vdW-DF-cx gives Al3N2P (P31m) a theoretical min. direct gap of 1.592 eV. HSE06 hybrid DFT predicts that the nickel zirconium oxide NiZrO<sub>3</sub> (R-3) has a net magnetic moment μ of 0.40 μB/atom. PET-MAD-S 1.6 (machine-learned potential) gives the rhenium nitride Re<sub>3</sub>N (P-6m2) (remark: without LO-TO splitting) a top zone-centre optical mode of 539 cm-1. HSE06 hybrid DFT gives tetragonal GeO<sub>2</sub> a theoretical VBM–CBM gap of 3.85 eV. Measurements on it find a band gap of 4.68 eV (rutile, 10 K, optical absorption). HSE06 hybrid DFT gives NaGeO6I (P312) (-3% biaxial strain in the (0001) plane) a length of lattice vector a of 4.846 angstrom, a c-axis length of 5.372 angstrom, a crystal density of 4.842 g/cm3, a mean NN distance of 1.922 angstrom, a minimum distance from I to its nearest neighbors of 1.858 angstrom and a longest I–X distance (X = first-shell neighbor) of 1.858 angstrom. DFT (PBEsol) predicts that the magnesium lead tin telluride MgPbSn<sub>2</sub>Te<sub>4</sub> (P2/m) (remark: without LO-TO splitting) has a top zone-centre optical mode of 166 cm-1. SevenNet-0 (machine-learned potential) predicts that the Hf-Ni-Bi compound HfNiBi (F-43m) (-3% (110) biaxial strain) has a lowest zone-center optical phonon frequency (negative if imaginary) of 117.9 cm-1. HSE06 hybrid DFT gives C5Ge2Si3 (R3m) (remark: doubtful: it includes the strain energy of another functional's geometry) a ΔH<sub>f</sub> of 0.62 eV/atom. vdW-DF-cx predicts that the Rh-Pd-Cu-Al compound RhPdCuAl (F-43m) has a ΔH<sub>f</sub> of -0.60 eV/atom. DFT (PBEsol) gives the molybdenum iridium silicide Mo<sub>2</sub>IrSi<sub>3</sub> (P4/mmm) a bulk elastic modulus of 244 GPa. vdW-DF-C09 gives the lutetium aluminum oxide LuAlO<sub>3</sub> (P2<sub>1</sub>/m) (at the lattice parameters of ScAlO<sub>3</sub>) a theoretical min. direct gap of 4.630 eV. DFT (PBEsol) gives the cesium silver calcium hydride CsAgCaH<sub>4</sub> (I4mm) (remark: without LO-TO splitting) a top zone-centre optical mode of 1510 cm-1. r²SCANh gives kesterite Cu2CdGeSe4 (I-4) a theoretical VBM–CBM gap of 0.86 eV. In experiments on Cu2CdGeSe4 (stannite, I-42m), the band gap is 1.29 eV (300 K, indirect). DFT (PBEsol) gives the sodium indium gallium hydride Na<sub>2</sub>InGaH<sub>4</sub> (Amm2) (+1.6% [001] uniaxial strain) a lowest zone-center optical phonon frequency (negative if imaginary) of -31.47 cm-1. r2SCAN meta-GGA predicts that the chromium nitride Cr<sub>4</sub>N (Cmmm) (under an applied pressure of 2.5 GPa) has a theoretical VBM–CBM gap of 0.00 eV. r²SCAN+rVV10 predicts that calcite CaCO3 (R-3c) (at 16 GPa) has a theoretical min. direct gap of 5.950 eV. HISS predicts that the Mn-Fe-Zn compound MnFeZn<sub>4</sub> (P4/mmm) has a theoretical VBM–CBM gap of 0.00 eV. MN15 predicts that NiC<sub>2</sub>N<sub>2</sub>S<sub>2</sub> (P-1) has a theoretical VBM–CBM gap of 3.81 eV. Experimentally, NiC2N2S2 (C2/m) has a band gap of 2.5 eV (powder, diffuse reflectance). DD-RSH-CAM gives ordered In<sub>0.5</sub>Al<sub>0.5</sub>P (P-4m2) (+1.5% (110) biaxial strain) a theoretical VBM–CBM gap of 2.10 eV. As measured, In0.5Al0.5P (alloy, F-43m) has a smallest direct gap of 2.69 eV (film, 5 K). DFT-LDA predicts that the Mg-Zr-Ir-In compound MgZrIrIn (F-43m) has a bulk elastic modulus of 151 GPa. AM05 gives ordered Mg<sub>0.5</sub>Hg<sub>0.5</sub>Te (Pmn2<sub>1</sub>) a hole effective mass (harmonic mean over directions) of 0.105 mₑ, a G<sub>H</sub> of 10.64 GPa, an E<sub>Hill</sub> of 28.65 GPa, a Poisson's ratio from the Hill-averaged bulk and shear moduli of 0.346 and a polycrystalline longitudinal sound velocity of 2.703 km s⁻¹. DFT (PBEsol) gives Co2CuAl2 (Cm) a V/N of 11.9 Å³ per atom. r2SCAN meta-GGA gives the strontium oxide SrO<sub>2</sub> (Cmcm) (-1% [100] uniaxial strain) a strain energy E<sub>s</sub> of 0.058 meV atom⁻¹ and a uniaxial stress (+ tensile, − compressive) of -0.105 GPa. r²SCAN+SOC predicts that Ag<sub>2</sub>TlBiI<sub>4</sub>Br<sub>2</sub> (P1) has a V/N of 38.7 Å³ per atom.